Calculated properties

At the HSE06@PBE level, Mg3Zn2CdO6 (Pm) (-1.6% uniaxial strain along [010]) shows a computed smallest direct gap of 2.760 eV. According to HSE06@PBE, Zn$_4$SeTe$_3$ (P$\bar{4}$m2) has a computed smallest direct gap of 2.053 eV. At the HSE06@PBE level, AlPO$_4$ (aluminum phosphate) (I$\bar{4}$) shows a computed smallest direct gap of 7.561 eV. According to GW (G0W0 from PBEsol), AuGaCl4 (C2/m) has a computed smallest direct gap of 2.901 eV. According to r2SCAN+rVV10, Al$_3$ScO$_6$ (Cm) (under biaxial strain of +1% in the (100) plane) has a computed smallest direct gap of 4.992 eV. At the PBE0@PBE level, ilmenite-type MgGeO3 (R-3) shows a computed smallest direct gap of 6.572 eV. When MgGeO3 (Pbca) is measured, the optical gap is 5.68 eV (polycrystal, 295 K, diffuse reflectance). At the r²SCAN level, Zn$_4$S$_3$Se (P3m1) shows a computed smallest direct gap of 2.263 eV. According to HSE06@PBE, Ga$_2$InN$_3$ (Cm) has a computed smallest direct gap of 1.865 eV. According to HSE06, AgSbTi$_2$O$_6$ (R3) has a computed smallest direct gap of 3.893 eV. According to r²SCAN, monoclinic sodium hydroxide (P2$_1$/m) ((010) in-plane biaxial strain of +2.25%, no out-of-plane cell relaxation) has a computed smallest direct gap of 3.487 eV. According to PBE, Ga$_2$AlP$_3$ (I$\bar{4}$m2) has a computed smallest direct gap of 1.788 eV. According to GW (G0W0 from PBE), AlB3N4 (Pmm2) (at 1.5 GPa) has a computed smallest direct gap of 4.230 eV. At the HSE06@PBE level, AlGa$_3$O$_6$ (Cm) (uniaxial [010] strain of -1%) shows a computed smallest direct gap of 4.704 eV. In the lab, Al0.5Ga1.5O3 (alloy, monoclinic beta, C2/m) shows a band gap of 5.15 eV (film, XPS energy loss onset). According to HSE06@PBE, SnZnCs$_6$S$_6$ (Cm) (under biaxial strain of +2.4% in the (100) plane) has a computed smallest direct gap of 3.066 eV. At the PBEsol level, CdZn5S6 (P3m1) shows a computed smallest direct gap of 1.555 eV. At the LDA level, Janus SnSSe (P3m1) shows a computed smallest direct gap of 0.950 eV. At the HSE06@PBE level, ZnCdSSe (P3m1) (under 4 GPa pressure) shows a computed smallest direct gap of 1.592 eV. Experimentally, Cd0.5Zn0.5S0.5Se0.5 (wurtzite, P63mc) has a band gap of 2.43 eV (film, 300 K, optical transmission). According to LDA, TiSiC$_2$ (P3m1) has a computed smallest direct gap of 1.306 eV. According to PBEsol, B1 lithium fluoride has a computed smallest direct gap of 9.141 eV. Experiment gives LiF (Fm-3m) an optical gap of 12.61 eV (at an unstated temperature). At the GLLB-SC level, orthorhombic perovskite barium metaplumbate (+1% [100] uniaxial strain, lateral dimensions fixed) shows a computed smallest direct gap of 0.440 eV. According to PBEsol, MgAl2HfO6 (R32) has a computed smallest direct gap of 3.722 eV. According to LDA (VWN), PtSnS$_2$Se$_2$ (Pm) has a computed smallest direct gap of 0.485 eV. According to HSE06@PBE, PdMg$_4$O$_6$ (R$\bar{3}$c) has a computed smallest direct gap of 3.708 eV. At the PBEsol level, Sc$_2$BeP$_2$S (P$\bar{6}$m2) (under 3 GPa pressure) shows a computed smallest direct gap of 0.953 eV. At the HSE06@PBE level, ZrHf$_3$O$_8$ (Amm2) (under biaxial strain of +1.6% in the (001) plane) shows a computed smallest direct gap of 6.200 eV. At the GFN1-xTB (tight binding) level, Mo4SSe7 (P3m1) (-1.6% biaxial strain in the (0001) plane) (remark: doubtful: it relaxed to a cell whose proportions differ from the given one's by over 8%) shows a computed smallest direct gap of 0.830 eV. At the PBE level, Mg$_4$CdZnO$_6$ (Cm) shows a computed smallest direct gap of 0.538 eV. According to PBE0@PBE, Cd$_6$SeTe$_5$ (P3m1) has a computed smallest direct gap of 1.913 eV. According to PBE0@PBE, Zn$_2$CdSeTe$_2$ (Cm) ((010) in-plane biaxial strain of +2.4%, no out-of-plane cell relaxation) has a computed smallest direct gap of 1.903 eV. At the HSE06@PBE level, Mo4S5Se3 (Pm) shows a computed smallest direct gap of 1.651 eV. According to HSE06, cristobalite-type boron arsenate (I$\bar{4}$) has a computed smallest direct gap of 6.742 eV. According to PW91, Tl$_3$SbTe$_3$ (R3m) (+4.5% [1$\bar{1}$00]/[0001] shear strain) has a computed smallest direct gap of 0.695 eV.